{"compound": "K2 Li2 O4 Pb1", "space_group": "C2/m", "method": "DFT-LDA", "atomic volume [A^3/atom]": 13.0}
{"compound": "Sr2LuPO6", "space_group": "Fm-3m", "system": "started as Fm-3m", "method": "TPSS", "atomic volume [A^3/atom]": 11.7}
{"compound": "Al4 Co1", "space_group": "I4/mmm", "method": "MS1", "atomic volume [A^3/atom]": 14.4}
{"compound": "Ti3NiPd2Ge3", "space_group": "Amm2", "method": "mBEEF", "atomic volume [A^3/atom]": 14.7}
{"compound": "Al3 Ni1 Sc3 Si2", "space_group": "P-62m", "method": "r2SCAN meta-GGA", "atomic volume [A^3/atom]": 16.4}
{"compound": "Ba3 O4 Pt1", "space_group": "I4/mmm", "method": "r2SCAN meta-GGA", "atomic volume [A^3/atom]": 18.2}
{"compound": "Lu6 Nb1 O12", "space_group": "R-3", "method": "DFT (PBEsol)", "atomic volume [A^3/atom]": 12.6}
{"compound": "Cd2 Pb1 S3", "space_group": "P6_3mc", "method": "r2SCAN meta-GGA", "atomic volume [A^3/atom]": 28.4}
{"compound": "Co2 Ni1 P6 Si3", "space_group": "C2", "method": "HISS", "atomic volume [A^3/atom]": 16.1}
{"compound": "Hf1 V2", "space_group": "I4/mmm", "method": "DFT (PBEsol)", "atomic volume [A^3/atom]": 15.8, "expt.": "Hf1 V2 (Fd-3m): volume 16.54 Å³/atom (diffraction)"}
{"compound": "ordered HgS0.75Te0.25", "space_group": "P-4m2", "method": "PET-OMat-S (machine-learned potential)", "atomic volume [A^3/atom]": 29.3}
{"compound": "L12 Pt3Sn", "space_group": "Pm-3m", "method": "PET-OMat-S (machine-learned potential)", "atomic volume [A^3/atom]": 16.7, "expt.": "volume 16.00 Å³/atom (diffraction)"}
{"compound": "ordered TiS0.5Se1.5", "space_group": "Pm", "system": "-1.5% uniaxial strain along [100]", "method": "BEEF-vdW", "atomic volume [A^3/atom]": 22.8}
{"compound": "Ta3W2Mo", "space_group": "Cmmm", "method": "N12", "atomic volume [A^3/atom]": 16.5}
{"compound": "Ga1 Ni1 Ti1", "space_group": "P-62m", "system": "+1% biaxial strain in the (10-10) plane", "method": "MACE-MPA-0 (machine-learned potential)", "atomic volume [A^3/atom]": 14.1, "expt.": "unstrained Ga1 Ni1 Ti1 (P-62m): volume 14.08 Å³/atom (diffraction)"}
{"compound": "Ca3N2", "space_group": "P-3m1", "system": "+2.4% biaxial strain in the (10-10) plane", "method": "SOGGA", "atomic volume [A^3/atom]": 17.2}
{"compound": "Ca4 Ga1 P1", "space_group": "P4/mmm", "method": "r2SCAN meta-GGA", "atomic volume [A^3/atom]": 29.8}
{"compound": "Al1 Cu1 Ni1 Ti1", "space_group": "F-43m", "method": "EAM (force field)", "atomic volume [A^3/atom]": 14.2}
{"compound": "Ge4 Ir1 Ni1", "space_group": "P4/mmm", "method": "optB88-vdW", "atomic volume [A^3/atom]": 17.2}
{"compound": "In4N2PSb", "space_group": "P3m1", "method": "PET-OMat-S (machine-learned potential)", "atomic volume [A^3/atom]": 22.7}
{"compound": "Be2 Se2 Te1 Zn1", "space_group": "I-4m2", "method": "DFT (PBEsol)", "atomic volume [A^3/atom]": 20.3}
{"compound": "ordered Ge0.125Si0.875", "space_group": "P-43m", "system": "+1.2% uniaxial strain along [111]", "method": "DFT (PBEsol)", "atomic volume [A^3/atom]": 20.5}
{"compound": "Mo1 S4 Te4 W3", "space_group": "P3m1", "method": "rVV10", "atomic volume [A^3/atom]": 22.3}
{"compound": "Ag2ZnPbS4", "space_group": "I-42m", "system": "at 3 GPa", "method": "PET-OMat-S (machine-learned potential)", "atomic volume [A^3/atom]": 23.1}
{"compound": "ZrS2", "space_group": "Cmc21", "method": "rVV10", "atomic volume [A^3/atom]": 23.4}
{"compound": "cesium hafnium iodide", "space_group": "Fm-3m", "method": "HSE06 hybrid DFT", "atomic volume [A^3/atom]": 46.9, "expt.": "volume 43.46 Å³/atom (diffraction)"}
{"compound": "Al1 In1 Li2 S2 Se2", "space_group": "P1", "method": "DFT (PBEsol)", "atomic volume [A^3/atom]": 22.6}
{"compound": "HgZnTe2", "space_group": "I-42d", "system": "at 1.5 GPa", "method": "HSE06 hybrid DFT", "atomic volume [A^3/atom]": 31.0}
{"compound": "WRh7", "space_group": "Fm-3m", "method": "HSE06 hybrid DFT", "atomic volume [A^3/atom]": 13.7}
{"compound": "Ba1 In2 Pt2", "space_group": "I4/mmm", "system": "at 3 GPa", "method": "HISS", "atomic volume [A^3/atom]": 23.4}
{"compound": "As1 Pd1 Ru1", "space_group": "P4/nmm", "method": "HISS", "atomic volume [A^3/atom]": 15.5}
{"compound": "PbSbO2Br", "space_group": "Cmcm", "method": "DFT (PBEsol)", "atomic volume [A^3/atom]": 19.4}